Computed values

formula; symmetry; case; functional; remark; ionization potential (IP) [eV]; measured
ferroelectric LiNbO3; R3c; (11-20) surface, 5.2 Å film; LDA; -; 6.51; -
ScSb3Te6; -; sheet; HSEsol; -; 5.55; -
PbSb2O6-type CaSb2O6(11-20) surface; P-31m, #162; slab thickness = 7.9 Å; PBE+D3; -; 7.13; -
Si2CGe(11-20) surface; P3m1, #156; slab thickness = 6.9 Å; GGA-PBEsol; -; 4.63; -
wurtzite HgSe; P63mc; (11-20) surface, 6.5 Å film; GGA-PBEsol; -; 5.55; HgSe (F-43m): ionisation energy 5.8 eV (photoelectric threshold)
BaAg2SnS4(010) surface; I222, #23; slab thickness = 3.6 Å; HSEsol; -; 6.59; -
Bi4Sb2Se3Te6; Cm; sheet, 1 layer; PBE+D3(BJ); doubtful; 5.14; -
tetragonal InTe(101) surface; -; slab thickness = 5.5 Å; LDA; -; 4.76; -
AlSb(110) surface; -; slab thickness = 6.6 Å; r²SCAN; -; 5.16; ionisation energy 5.22 eV ((110) face)
zinc-blende ZnS; F-43m; (110) surface, 9.5 Å film; HSE06+D3(BJ); -; 6.74; ionisation energy 7.5 eV ((110) face, photoemission)
GeSiN2O(001) surface; P2_1, #4; slab thickness = 4.8 Å; revPBE; -; 6.23; -
cubic ZrOS(001) surface; -; slab thickness = 5.7 Å; GGA-PBEsol; -; 5.47; -